DFT results

r2SCAN predicts that Cs2KAuF6 (space group Fm-3m) (on the lattice of Cs2KCuF6) (remark: doubtful: the cells may be in different spin or electronic states, so their differences needn't come from the stated change; without LO-TO splitting) has a maximum zone-center phonon frequency (no LO-TO splitting) of 529 cm-1.

MACE-MPA-0 (machine-learned potential) predicts that tetragonal barium ruthenium arsenide (BaRuAs) (space group No. 129) (remark: without LO-TO splitting) has a maximum zone-center phonon frequency (no LO-TO splitting) of 235 cm-1.

PBEsol gives tetragonal Mo<sub>3</sub>Cr<sub>5</sub> intermetallic (space group No. 123) (remark: without LO-TO splitting) a maximum zone-center phonon frequency (no LO-TO splitting) of 308 cm-1.

PBEsol predicts that hexagonal Mg<sub>3</sub>Sc<sub>3</sub>Rh<sub>2</sub> intermetallic (space group No. 189) (remark: without LO-TO splitting) has a maximum zone-center phonon frequency (no LO-TO splitting) of 290 cm-1.

r2SCAN gives orthorhombic GaIn<sub>3</sub>P<sub>3</sub>Sb (space group No. 25) (remark: without LO-TO splitting) a maximum zone-center phonon frequency (no LO-TO splitting) of 334 cm-1.

PBEsol predicts that orthorhombic CoPdNi<sub>4</sub> intermetallic (space group No. 65) ((001) biaxial strain, ε = +0.75%) (remark: without LO-TO splitting) has a maximum zone-center phonon frequency (no LO-TO splitting) of 276 cm-1.

PBEsol gives orthorhombic Al<sub>4</sub>NPAs<sub>2</sub> (space group No. 38) (remark: without LO-TO splitting) a maximum zone-center phonon frequency (no LO-TO splitting) of 546 cm-1.

vdW-DF-cx gives 2H-WTe2 (space group P63/mmc) (+1.6% uniaxial strain along [0001]) (remark: without LO-TO splitting) a maximum zone-center phonon frequency (no LO-TO splitting) of 247 cm-1.

When GeO2 (rutile-type, P42/mnm) at ambient pressure is measured, the highest zone-centre phonon is 873 cm⁻¹ (300 K, micro-Raman spectroscopy). r2SCAN gives CaCl2-type germanium dioxide (space group No. 58) (pressurized to 4.5 GPa) (remark: without LO-TO splitting) a maximum zone-center phonon frequency (no LO-TO splitting) of 878 cm-1.

HSE06 gives cubic TeN<sub>2</sub> (space group No. 227) (remark: without LO-TO splitting) a maximum zone-center phonon frequency (no LO-TO splitting) of 1233 cm-1.

HISS gives tetragonal VGeO<sub>4</sub> (space group No. 82) (uniaxial [001] strain of -3%) (remark: without LO-TO splitting) a maximum zone-center phonon frequency (no LO-TO splitting) of 1024 cm-1.

r2SCAN predicts that HfSn3Zr4O2 (space group Fmmm) (remark: without LO-TO splitting) has a maximum zone-center phonon frequency (no LO-TO splitting) of 528 cm-1.

GFN1-xTB (tight binding) gives tetragonal SnSi<sub>5</sub>C<sub>6</sub> (space group No. 115) (remark: without LO-TO splitting) a maximum zone-center phonon frequency (no LO-TO splitting) of 793 cm-1.

HSE06 gives monoclinic indium copper sulfide (InCu<sub>3</sub>S<sub>2</sub>) (space group No. 12) (remark: without LO-TO splitting) a maximum zone-center phonon frequency (no LO-TO splitting) of 318 cm-1.

HSE06 gives Ba2SrPbPt2O6 (space group Cm) (+1.6% biaxial strain in the (010) plane, other dimensions held) (remark: without LO-TO splitting) a maximum zone-center phonon frequency (no LO-TO splitting) of 595 cm-1.

PBEsol predicts that NbPO5 (space group P4/nmm) (remark: without LO-TO splitting) has a maximum zone-center phonon frequency (no LO-TO splitting) of 1153 cm-1.

PBEsol gives tetragonal Pb<sub>4</sub>PBiO (space group No. 107) (remark: without LO-TO splitting) a maximum zone-center phonon frequency (no LO-TO splitting) of 301 cm-1.

r2SCAN gives hexagonal close-packed iridium ((11-20) biaxial strain, ε = +3.6%) (remark: without LO-TO splitting) a maximum zone-center phonon frequency (no LO-TO splitting) of 154 cm-1.

PET-MAD-S 1.6 (machine-learned potential) gives tetragonal gold gallium selenide (AuGaSe<sub>2</sub>) (space group No. 122) (with the lattice vectors of AgGaSe<sub>2</sub>) (remark: without LO-TO splitting) a maximum zone-center phonon frequency (no LO-TO splitting) of 226 cm-1.

r2SCAN gives Sb2SeSTe (space group Cc) (remark: without LO-TO splitting) a maximum zone-center phonon frequency (no LO-TO splitting) of 317 cm-1.

PBEsol predicts that tetragonal SrMg<sub>2</sub>PtZn intermetallic (space group No. 107) (remark: without LO-TO splitting) has a maximum zone-center phonon frequency (no LO-TO splitting) of 278 cm-1.

r2SCAN predicts that orthorhombic NiCuGa intermetallic (space group No. 38) (remark: without LO-TO splitting) has a maximum zone-center phonon frequency (no LO-TO splitting) of 323 cm-1.

WC predicts that rhombohedral InCdAsS (space group No. 160) (remark: without LO-TO splitting) has a maximum zone-center phonon frequency (no LO-TO splitting) of 272 cm-1.

PET-OMAD-S (machine-learned potential) gives monoclinic Si<sub>2</sub>GeSn (space group No. 8) (uniaxial [010] strain of -1%) (remark: without LO-TO splitting) a maximum zone-center phonon frequency (no LO-TO splitting) of 430 cm-1.

MACE-MPA-0 (machine-learned potential) gives orthorhombic V<sub>3</sub>C<sub>2</sub>N (space group No. 71) ((001) biaxial strain, ε = +0.5%) (remark: without LO-TO splitting) a maximum zone-center phonon frequency (no LO-TO splitting) of 670 cm-1.

r2SCAN predicts that orthorhombic rubidium platinum oxide (Rb<sub>2</sub>PtO<sub>2</sub>) (space group No. 71) (remark: without LO-TO splitting) has a maximum zone-center phonon frequency (no LO-TO splitting) of 533 cm-1.

GFN1-xTB (tight binding) gives hexagonal aluminum indium phosphide (Al<sub>2</sub>InP<sub>3</sub>) (space group No. 182) ((10-10) biaxial strain, ε = -1.2%) (remark: without LO-TO splitting) a maximum zone-center phonon frequency (no LO-TO splitting) of 309 cm-1.

SevenNet-l3i5 (machine-learned potential) gives RbTlI2O6 (space group Pm) (remark: without LO-TO splitting) a maximum zone-center phonon frequency (no LO-TO splitting) of 751 cm-1.

BEEF-vdW gives tetragonal K<sub>2</sub>TeCl<sub>4</sub> (space group No. 139) (remark: without LO-TO splitting) a maximum zone-center phonon frequency (no LO-TO splitting) of 243 cm-1.

PBEsol gives cubic Mo<sub>6</sub>PtIr intermetallic (space group No. 200) (remark: without LO-TO splitting) a maximum zone-center phonon frequency (no LO-TO splitting) of 274 cm-1.

HSE06 predicts that IrRh (space group P-6m2) (remark: without LO-TO splitting) has a maximum zone-center phonon frequency (no LO-TO splitting) of 209 cm-1.

PBEsol predicts that tetragonal Ga<sub>2</sub>CdSiN<sub>4</sub> (space group No. 121) (pressurized to 10 GPa) (remark: without LO-TO splitting) has a maximum zone-center phonon frequency (no LO-TO splitting) of 866 cm-1.